At the DFT-r2SCAN level, Na2O2 (P-62m) shows a unit-cell parameter a of 6.181 Å and a c lattice constant of 4.446 Å. Measurements on it find a = 6.208, c = 4.46 Å (diffraction). According to DFT-r2SCAN, BaSm2ZnO5 (Pnma) (on the r2SCAN+rVV10 structure) has an optical permittivity ε_opt of 4.32. At the DFT-r2SCAN level, C15 LaRh2 (Fd-3m) shows a volume of 18.7 A^3/atom. In experiments on it, the volume is 18.63 Å³/atom (diffraction). According to HSE06+D3, tetragonal CsO2 has a calculated electronic band gap of 1.94 eV. According to DFT-HSE06, Heusler Co2MnSi has a Co spin moment of 1.11 Bohr magnetons and a Mn spin moment of 3.42 Bohr magnetons. In the lab, it shows an ordered moment of 0.75 μB (Heusler, for Co) and an ordered moment of 3.6 μB (L21, for Mn). At the rev-vdW-DF2 level, B2 RhAl (Pm-3m) shows a volume of 13.3 A^3/atom. According to r2SCANh, spinel LiTi2O4 (Fd-3m) (remark: without LO-TO splitting) has a highest-frequency Γ mode without LO–TO splitting of 649 1/cm. When LiTi2O4 (Fd-3m) is measured, the highest zone-centre phonon is 625.4 cm⁻¹ (film, 294 K, polarised Raman scattering). At the revPBE+D3 level, α-Y shows a longitudinal acoustic velocity (vL) of 4.07 km s⁻¹, a transverse sound velocity of 2.42 km s⁻¹ and a TD of 253 K. Experiment gives it a longitudinal speed of sound of 4280 m/s (α), a transverse speed of sound of 2420 m/s (α) and a Debye temperature of 256 K (low temperature). At the rev-vdW-DF2 level, Tl2Te3 (Cc) shows a unit-cell parameter a of 11.980 Å, a lattice parameter b of 6.731 Å, a c lattice constant of 10.297 Å and a β of 122.51 degrees. According to revPBE+D3, InSb-I has a zone-center TO phonon frequency of 177 1/cm. As measured, it has a zone-centre TO phonon of 22.9 meV (zinc blende, single crystal, 300 K). According to LAK, Sr4V2O4(Se2O5)(SeO3)4 (Fdd2) (on the r2SCAN structure) has a calculated smallest direct gap of 3.06 eV. Experimentally, it has a band gap of 2.66 eV (powder, UV-vis diffuse reflectance). According to DFT-HSE06, filled skutterudite LaFe4Sb12 has an E_form of -0.08 eV/atom.